Computed values

| Crystal | Symmetry | Case | Functional | Calculated electronic band gap [eV] | experiment |
|---|---|---|---|---|---|
| InAlSe2 | Cm | - | PBE0@PBE | 2.40 | - |
| K3Cl2Br | P-3m1 | ε_biax = +2% in the (0001) plane | LDA (VWN) | 4.05 | - |
| CrMoO6 | P2_1/m | - | rev-vdW-DF2 | 1.31 | - |
| Hf6NiSb2 | P-62m | ε_biax = +1% in the (0001) plane | DFT-PBE | 0.00 | - |
| FeB4 | Pnnm | +1.5% biaxial strain in the (010) plane | DFT-PBE | 0.00 | unstrained FeB4 (Pnnm): band gap = 0 eV (a metal, no gap) |
| ordered Si0.5Ge0.25Sn0.25 | Pmm2 | ε_biax = -2.4% in the (001) plane | PBE0 | 1.07 | - |
| Mg2CdZnSe4 | Cm | - | r2SCANh | 2.63 | - |
| ordered In0.5Ga0.5P | P3m1 | ε_biax = -1.6% in the (0001) plane | GW (G0W0 from PBE) | 1.42 | unstrained In0.5Ga0.5P (phase not stated): band gap = 1.8 eV |